{"compound": "RbCd(NO2)3", "space_group": "R3", "measured": "volume 14.11 Å³/atom (diffraction)", "method": "r2SCAN+rVV10", "V/N [Å3/atom]": 14}
{"compound": "Sr₂Pt₇AlP₃", "space_group": "I4̄m2", "method": "r2SCAN", "magnetic moment [Bohr magnetons per atom]": 0.0}
{"compound": "PdCrTiO₆", "space_group": "P4₂nm", "system": "(100) surface plane, on: cation", "method": "r2SCAN+U", "E_ads(CO) on a metal or metalloid ion [eV]": -0.99, "E_ads(H₂O) on a metal or metalloid ion [eV]": -1.70}
{"compound": "Ti₃Re₂Ag", "space_group": "P4/mmm", "method": "r2SCAN", "elastic shear modulus [GPa]": 63, "modulus of elasticity in tension [GPa]": 169}
{"compound": "MgIn2SiN4", "space_group": "I-42m", "method": "HSE06", "calculated direct band gap [eV]": 2.61, "calculated E_gap with SO coupling [eV]": 2.46}
{"compound": "Y₄HfIr₅", "space_group": "P4/mmm", "method": "r2SCAN", "enthalpy of formation [eV per atom]": -0.9}
{"compound": "BaCu₂Te₂", "space_group": "Pnma", "method": "r2SCAN+rVV10", "ρ_calc [g cm⁻³]": 6.81, "energy relative to competing phases [meV atom⁻¹]": 16, "cohesive energy of the solid [eV per atom]": 3.97}
{"compound": "RbBa₇Sr₈O₁₆", "space_group": "C2/m", "method": "r2SCAN0", "magnetic moment [Bohr magnetons per atom]": 0.0}